{"formula": "NaNO2", "sg": "#44", "measured": "optical gap = 3.14 eV (293 K)", "xc": "hybrid DFT (HSE06)", "computed direct band gap [eV]": 4.59}
{"formula": "OsSbTe", "sg": "P21/c", "xc": "hybrid DFT (HSE06)", "computed direct band gap [eV]": 1.78}
{"formula": "zinc-blende CdS", "sg": "#216", "measured": "band gap = 2.42 eV (sphalerite, 298 K), density = 4.835 g/cm³ (hawleyite, X-ray density)", "xc": "HSEsol", "computed direct band gap [eV]": 2.03, "mass per unit volume [g/cc]": 4.87, "energy relative to competing phases [meV/atom]": -411}
{"formula": "CuK5O2Te", "sg": "#123", "xc": "hybrid DFT (HSE06)", "computed direct band gap [eV]": 2.62}
{"formula": "CuTlO", "sg": "#82", "xc": "hybrid DFT (HSE06)", "computed direct band gap [eV]": 1.73}
{"formula": "AcRa2SbO6", "sg": "#148", "xc": "hybrid DFT (HSE06)", "computed direct band gap [eV]": 5.14}
{"formula": "KAgSe", "sg": "P63/mmc", "xc": "hybrid DFT (HSE06)", "computed direct band gap [eV]": 1.06}
{"formula": "Li13Ni2N5", "sg": "P-3m1", "xc": "DFT (r2SCAN)", "computed direct band gap [eV]": 0.38}
{"formula": "Li2NaB2O4F", "sg": "#38", "xc": "hybrid DFT (HSE06)", "computed direct band gap [eV]": 6.84}
{"formula": "V2IBr3", "sg": "#7", "xc": "hybrid DFT (HSE06)", "computed direct band gap [eV]": 3.41}
{"formula": "MoTe2", "sg": "#187", "measured": "MoTe2 (P63/mmc): smallest direct gap = 1.06 eV (roughly, as the A exciton's energy, at an unstated temperature, by spectroscopic ellipsometry, on exfoliated multilayer flakes)", "xc": "hybrid DFT (HSE06)", "computed direct band gap [eV]": 1.48}
{"formula": "TiKCs2F6", "sg": "#139", "xc": "hybrid DFT (HSE06)", "computed direct band gap [eV]": 3.30, "mass per unit volume [g/cc]": 4.00}
{"formula": "RbCaSb", "sg": "P4/nmm", "xc": "hybrid DFT (HSE06)", "computed direct band gap [eV]": 2.30}
{"formula": "GdBa2KO4", "sg": "#121", "xc": "DFT (r2SCAN)", "computed direct band gap [eV]": 3.62}
{"formula": "MgRbAs", "sg": "#198", "xc": "hybrid DFT (HSE06)", "computed direct band gap [eV]": 1.66}
{"formula": "Hf4La2O11", "sg": "#8", "xc": "hybrid DFT (HSE06)", "computed direct band gap [eV]": 5.77}